Calculations on YScIn2N4 [I4/mmm] (at 8 GPa) with HSE yield a lattice parameter along the a axis of 4.621 angstrom, a lattice parameter c of 9.199 angstrom, a D$_{calc}$ of 7.094 g/cm³ and an average nearest-neighbour interatomic distance of 2.268 angstrom. With r²SCAN, we obtain for GaAlBP3 [P3m1] (+0.75% biaxial strain in the (0001) plane) a lattice parameter along the a axis of 3.674 angstrom, a lattice parameter c of 9.069 angstrom, a D$_{calc}$ of 3.140 g/cm³, an average nearest-neighbour interatomic distance of 2.176 angstrom, a shortest P nearest-neighbour distance of 1.973 angstrom and a first-shell P bond distance (max.) of 2.346 angstrom. With HSE, we obtain for CuAlSnTe$_{4}$ [I$\bar{4}$, tetragonal] a lattice parameter along the a axis of 6.082 angstrom, a lattice parameter c of 12.04 angstrom, a D$_{calc}$ of 5.368 g/cm³ and an average nearest-neighbour interatomic distance of 2.645 angstrom. Calculations on KAgC$_{2}$ [P4/mmm, tetragonal] (under biaxial strain of -1.5% in the (110) plane) with HSE yield a lattice parameter along the a axis of 4.291 angstrom, a lattice parameter c of 5.237 angstrom, a D$_{calc}$ of 2.945 g/cm³, an average nearest-neighbour interatomic distance of 1.883 angstrom, a shortest K nearest-neighbour distance of 3.067 angstrom and a first-shell K bond distance (max.) of 3.125 angstrom. Calculations on graphite (C) [P63/mmc] (+1% uniaxial strain along [1-100]) with r²SCAN+rVV10 yield a lattice parameter along the a axis of 2.473 angstrom, a lattice parameter c of 6.680 angstrom, a D$_{calc}$ of 2.269 g/cm³, an average nearest-neighbour interatomic distance of 1.421 angstrom, a shortest C nearest-neighbour distance of 1.421 angstrom and a first-shell C bond distance (max.) of 1.430 angstrom. In experiments on unstrained C (graphite, P63/mmc), a = 2.461, c = 6.708 Å. In experiments on unstrained C (hexagonal (graphite), P63/mmc), the density is 2.25 g/cm³. With r²SCAN, we obtain for PdTe (palladium monotelluride) [R3m, rhombohedral] a lattice parameter along the a axis of 11.19 angstrom, a lattice parameter c of 3.770 angstrom, a D$_{calc}$ of 8.548 g/cm³ and an average nearest-neighbour interatomic distance of 2.689 angstrom. Measurements on PdTe (kotulskite, nickeline type, P63/mmc) find a density of 9.18 g/cm³. With r²SCAN+D3(BJ), we obtain for ZrTiSnS$_{6}$ [Cm, monoclinic] a lattice parameter along the a axis of 13.19 angstrom, a lattice parameter b of 3.581 angstrom, a lattice parameter c of 8.654 angstrom, a D$_{calc}$ of 3.794 g/cm³, an average nearest-neighbour interatomic distance of 2.472 angstrom and a β (conventional cell) of 105.4 degrees. With HSE, we obtain for Rb$_{2}$CaMgF$_{6}$ [Fm$\bar{3}$m, cubic] (under 1.5 GPa) a lattice parameter along the a axis of 8.468 angstrom, a D$_{calc}$ of 3.821 g/cm³, an average nearest-neighbour interatomic distance of 2.222 angstrom, a shortest Mg nearest-neighbour distance of 1.999 angstrom, a first-shell Mg bond distance (max.) of 1.999 angstrom and a volumetric strain of -2.325 %. Calculations on La2Zn2AsSbO2 [P4mm] (+2.4% biaxial strain in the (001) plane) with HSE yield a lattice parameter along the a axis of 4.261 angstrom, a lattice parameter c of 9.178 angstrom, a D$_{calc}$ of 6.351 g/cm³, an average nearest-neighbour interatomic distance of 2.523 angstrom, a shortest Sb nearest-neighbour distance of 2.728 angstrom and a first-shell Sb bond distance (max.) of 2.728 angstrom. Calculations on Li2HgGeS2Se2 [C2] with r²SCAN yield a lattice parameter along the a axis of 12.60 angstrom, a lattice parameter b of 5.694 angstrom, a lattice parameter c of 5.684 angstrom, a D$_{calc}$ of 4.622 g/cm³, an average nearest-neighbour interatomic distance of 2.353 angstrom and a β (conventional cell) of 116.2 degrees. Calculations on CaRhN [P4$_{2}$/mmc, tetragonal] with r²SCAN yield a lattice parameter along the a axis of 3.743 angstrom, a lattice parameter c of 6.868 angstrom, a D$_{calc}$ of 5.418 g/cm³ and an average nearest-neighbour interatomic distance of 2.094 angstrom. With r²SCAN, we obtain for PtAl$_{4}$Ge [P4/mmm, tetragonal] a lattice parameter along the a axis of 4.269 angstrom, a lattice parameter c of 5.857 angstrom, a D$_{calc}$ of 5.843 g/cm³ and an average nearest-neighbour interatomic distance of 2.554 angstrom. With r²SCAN, we obtain for L12 HfIr$_{3}$ a lattice parameter along the a axis of 3.942 angstrom, a D$_{calc}$ of 20.47 g/cm³, an average nearest-neighbour interatomic distance of 2.788 angstrom and an average distance between Hf and its 12 nearest neighbours of 2.788 angstrom. When it is measured, a = 3.935 Å (L1_2). With r²SCAN, we obtain for CsHF [C2/m, monoclinic] a lattice parameter along the a axis of 5.888 angstrom, a lattice parameter b of 5.888 angstrom, a lattice parameter c of 8.612 angstrom, a D$_{calc}$ of 3.594 g/cm³, an average nearest-neighbour interatomic distance of 2.007 angstrom and a β (conventional cell) of 108.8 degrees. Calculations on BeCdSn2As4 [I-4] with r²SCAN yield a lattice parameter along the a axis of 5.842 angstrom, a lattice parameter c of 11.78 angstrom, a D$_{calc}$ of 5.439 g/cm³ and an average nearest-neighbour interatomic distance of 2.420 angstrom. With r²SCAN, we obtain for wolframite-type indium orthovanadate [P2/c, monoclinic] (under biaxial strain of -3% in the (001) plane) a lattice parameter along the a axis of 4.596 angstrom, a lattice parameter b of 5.462 angstrom, a lattice parameter c of 5.073 angstrom, a D$_{calc}$ of 6.001 g/cm³, an average nearest-neighbour interatomic distance of 1.824 angstrom and a shortest In nearest-neighbour distance of 2.059 angstrom. Measurements on unstrained InVO4 (phase not stated) find a density of 4.61 g/cm³ (crystalline phase). Calculations on Au$_{6}$LiAg [Cmmm, orthorhombic] (uniaxial strain ∥ [010]: +0.75%) with r²SCAN yield a lattice parameter along the a axis of 5.704 angstrom, a lattice parameter b of 8.323 angstrom, a lattice parameter c of 5.732 angstrom, a D$_{calc}$ of 15.82 g/cm³, an average nearest-neighbour interatomic distance of 2.837 angstrom and a shortest Ag nearest-neighbour distance of 2.852 angstrom. Calculations on RhPt$_{5}$ [C2/m, monoclinic] (uniaxial strain ∥ [100]: +2.4%) with r²SCAN yield a lattice parameter along the a axis of 12.37 angstrom, a lattice parameter b of 2.745 angstrom, a lattice parameter c of 5.501 angstrom, a D$_{calc}$ of 19.74 g/cm³, an average nearest-neighbour interatomic distance of 2.731 angstrom and a shortest Pt nearest-neighbour distance of 2.724 angstrom. Calculations on Ga$_{4}$NP$_{3}$ [Pmm2, orthorhombic] with r²SCAN yield a lattice parameter along the a axis of 3.692 angstrom, a lattice parameter b of 7.431 angstrom, a lattice parameter c of 5.167 angstrom, a D$_{calc}$ of 4.520 g/cm³ and an average nearest-neighbour interatomic distance of 2.164 angstrom. With r²SCAN, we obtain for WNi$_{2}$ [Immm, orthorhombic] (under biaxial strain of +1% in the (001) plane) a lattice parameter along the a axis of 2.659 angstrom, a lattice parameter b of 3.642 angstrom, a lattice parameter c of 7.601 angstrom, a D$_{calc}$ of 13.59 g/cm³, an average nearest-neighbour interatomic distance of 2.516 angstrom and a shortest Ni nearest-neighbour distance of 2.516 angstrom. Calculations on SrAg2Se2 [P-3m1] with r²SCAN yield a lattice parameter along the a axis of 4.441 angstrom, a lattice parameter c of 7.274 angstrom, a D$_{calc}$ of 6.167 g/cm³ and an average nearest-neighbour interatomic distance of 2.817 angstrom. Calculations on In$_{2}$Al$_{4}$P$_{5}$Sb [P3m1, trigonal] with r²SCAN yield a lattice parameter along the a axis of 4.053 angstrom, a lattice parameter c of 19.90 angstrom, a D$_{calc}$ of 3.603 g/cm³ and an average nearest-neighbour interatomic distance of 2.423 angstrom. With r²SCAN, we obtain for half-Heusler ZrRuTe a lattice parameter along the a axis of 6.294 angstrom, a D$_{calc}$ of 8.521 g/cm³ and an average nearest-neighbour interatomic distance of 2.725 angstrom. Calculations on Zr2N2Se [P63/mmc] (at 4 GPa) with HSE yield a lattice parameter along the a axis of 3.612 angstrom, a lattice parameter c of 13.08 angstrom, a D$_{calc}$ of 6.503 g/cm³, an average nearest-neighbour interatomic distance of 2.278 angstrom, a shortest Se nearest-neighbour distance of 2.875 angstrom and a first-shell Se bond distance (max.) of 3.182 angstrom. Experimentally, Zr2N2Se (P63/mmc) at ambient pressure has a = 3.64, c = 13.164 Å.